Mg6Ti2NbPb3 (C2/m, #12) was studied in r2SCAN meta-GGA, where its volume equals 20.5 Å³ per atom.
Within DFT-LDA, MnSe (I-4m2, #119) is found to have a volume of 22.5 Å³ per atom. In the lab, MnSe (P63mc) shows a volume of 24.70 Å³/atom (diffraction).
kesterite Cu2ZnGeS4 (I-4, #82) ((100) in-plane biaxial strain of +3%) was studied in PET-OMAD-S+D3(BJ) (machine-learned potential), where its volume equals 17.9 Å³ per atom.
W2Al2S7O (Imm2, #44) was studied in HSE06 hybrid DFT, where its volume equals 18.7 Å³ per atom.
Li3Sr3P2Sb (P-62m, #189) was studied in DFT (PBEsol), where its volume equals 23.2 Å³ per atom.
Mg2GeSe4 (Fd-3m, #227) (external pressure of 4.5 GPa) was studied in r2SCAN meta-GGA, where its volume equals 21.6 Å³ per atom.
fluorite-type CoSi2 (Fm-3m) (+1% biaxial strain in the (111) plane) was studied in CHGNet 0.3.0 (machine-learned potential), where its volume equals 12.9 Å³ per atom. When unstrained CoSi2 (Fm-3m) is measured, the volume is 12.87 Å³/atom (diffraction).
Within PET-OMAD-S (machine-learned potential), RbCl2 (I4/mmm, #139) is found to have a volume of 33.5 Å³ per atom.
TaNbSi (Fmmm) was studied in HISS, where its volume equals 15.9 Å³ per atom.
Within revTPSS, InAl3Sb2P2 (P3m1, #156) (uniaxial strain ∥ [1-100]: +0.5%) is found to have a volume of 26.2 Å³ per atom.
BaSrCa2O8 (C2/m) was studied in MS1, where its volume equals 14.8 Å³ per atom.
CsTl2TaO4 (Cm, #8) was studied in N12, where its volume equals 23.9 Å³ per atom.
Within HSE06 hybrid DFT, Ca3GaO (Pm-3m, #221) ((001) in-plane biaxial strain of -0.8%) (remark: doubtful: the k-mesh, or the interpolation on it, may be too coarse) is found to have a volume of 21.8 Å³ per atom.
Ga5P4Sb (Imm2) was studied in r2SCAN+D4, where its volume equals 21.5 Å³ per atom.
La2Pt2Hg (Immm, #71) was studied in DFT (PBEsol), where its volume equals 23.2 Å³ per atom.
AgCuAl6 (P4/mmm, #123) was studied in OFR2, where its volume equals 15.4 Å³ per atom.
W2Nb2Si7Ge (I4mm, #107) was studied in r2SCAN+SOC, where its volume equals 14.2 Å³ per atom.
Rb2LiIrCl6 (I4/m, #87) was studied in r2SCAN meta-GGA (remark: doubtful), where its volume equals 24.3 Å³ per atom.
HgZn2SSe2 (Cm, #8) was studied in PET-MAD-S 1.6 (machine-learned potential), where its volume equals 23.6 Å³ per atom.
Rb2MgCdF6 (Fm-3m) was studied in PET-MAD-S 1.6 (machine-learned potential), where its volume equals 15.1 Å³ per atom.
LaNiPdAs2 (I-4m2, #119) was studied in HISS, where its volume equals 18.1 Å³ per atom.
Hf2SnSSe5 (P3m1, #156) (uniaxial strain ∥ [11-20]: +2.4%) was studied in PET-OMAD-S+D3(BJ) (machine-learned potential), where its volume equals 23.0 Å³ per atom.
Within r2SCAN meta-GGA, Cs2TiBr5I (I4mm, #107) ((110) in-plane biaxial strain of +0.5%) is found to have a volume of 37.1 Å³ per atom.
LaAu4ZnIn (I-4m2, #119) was studied in HSE06 hybrid DFT, where its volume equals 20.2 Å³ per atom.
HfAl5 (Cmmm, #65) (uniaxial strain ∥ [001]: +2%) was studied in PET-OMat-S (machine-learned potential), where its volume equals 17.1 Å³ per atom.
YPtSb (F-43m, #216) (uniaxial strain ∥ [111]: -0.75%) was studied in DFT (PBEsol), where its volume equals 23.1 Å³ per atom. As measured, unstrained YPtSb (F-43m) has a volume of 23.05 Å³/atom (diffraction).
YCo2NiB (P4/mmm, #123) was studied in PET-OMat-S (machine-learned potential), where its volume equals 12.5 Å³ per atom.
Within MS1, white tin (Sn) is found to have a volume of 27.0 Å³ per atom. Experimentally, it has a volume of 27.06 Å³/atom (298 K, diffraction).
BaRhInSn (R3m, #160) was studied in PET-OMat-S (machine-learned potential), where its volume equals 29.1 Å³ per atom.
Within r2SCAN meta-GGA, InAl3P3As (P3m1, #156) is found to have a volume of 22.4 Å³ per atom.
PbGe3Si6 (Imm2) was studied in HSE06 hybrid DFT, where its volume equals 22.5 Å³ per atom.
Within r2SCAN meta-GGA, BaPdSn (P63/mmc, #194) is found to have a volume of 30.8 Å³ per atom.